Compound  Space group  System  Functional  Remark  Result  expt.
willemite-II trisilicon tetranitride  -  -  TPSS  doubtful: it includes the strain energy of another functional's geometry  total energy with respect to the P31c structure 89.89 meV atom⁻¹  -
BaCaTi2O6  I-42m  +3.6% biaxial strain in the (100) plane, other dimensions held  HSE03  -  calculated minimum direct band gap 3.072 eV  -
Li2O  Fm-3m  -  GGA-PBEsol  -  calculated energy band gap 4.86 eV  band gap = 8.0 eV (single crystal)
monoclinic GeSi2  Cm  -  GFN1-xTB (tight binding)  -  B0 80 GPa  -
tetragonal Al5V2  P4/mbm  uniaxially strained by +0.5% along [100]  MACE-MPA-0 (machine-learned potential)  -  volume per atom 15.8 A^3/atom  -
SrInGa  Pnma  -  GGA-PBEsol  -  density of electronic states g(E) within roughly 0.4 eV on either side of the Fermi level 0.326 states/eV per atom  -
tetragonal MnLiAs  P4/nmm  uniaxially strained by +2% along [110]  r2SCAN meta-GGA  -  density of electronic states g(E) within roughly 0.2 eV on either side of the Fermi level 0.504 states/eV per atom; spin polarization near the Fermi level -20.28 %; maximum atom-resolved spin moment 2.440 Bohr magnetons  unstrained MnLiAs (tetragonal, antiferromagnetic, P4/nmm): ordered moment = 3.72 μB (for Mn, 1.6 K, neutron powder diffraction)
2H-tungsten(IV) selenide  -  -  PBE+D3(BJ)  -  lowest zone-center optical phonon frequency (negative if imaginary) 26.55 cm-1; mean electronic dielectric constant ε∞ 13.08; n_avg (long-wavelength limit, mean over directions) 3.616  refractive index = 4.5 (at 589 nm, only one index listed)
orthorhombic Zn2Cd2Se3Te  Pmm2  -  GGA-PBE  doubtful  hole eff. mass (directional harmonic avg.) 0.157 m_0  -
orthorhombic MnCsO2  Cmce  -  PBE+U  -  E_form -1.78 eV per atom  -
rhombohedral Ga7N2P5  R3m  -  PET-OMat-S (machine-learned potential)  -  lowest zone-center optical phonon frequency (negative if imaginary) 44.51 cm-1  -
tetragonal ZnMn3  I4/mmm  -  GGA-PBE  doubtful: it includes the strain energy of another functional's geometry  E_form 0.07 eV per atom  -
cubic PbTiO3  Pm-3m  started as Pm-3m  WC  doubtful: it includes the strain energy of another functional's geometry  total energy with respect to the P4mm structure -5.45 meV atom⁻¹  -
trigonal ordered Ge0.75Sn0.25  P-3m1  (0001) biaxial strain, ε = +0.8%  GGA-PBE  -  strain energy 1.151 meV atom⁻¹; mean in-plane normal stress in the tension-positive convention 0.890 GPa  -
tetragonal AgMnAl2  P4/mmm  -  GGA-PBE  -  mass density 6.063 g/cm³; average nearest-neighbor distance 2.636 Å; a 2.800 Å; c lattice constant 7.574 Å; ⟨d⟩ from the Ag site to its 12 NNs 2.872 Å  -
monoclinic silver chromium disulfide  C2/m  -  GGA-PBEsol  -  maximum atom-resolved spin moment 2.592 Bohr magnetons  AgCrS2 (R3m): ordered moment = 2.66 μB (for Cr, at 1.5 K, by neutron diffraction, on a powder)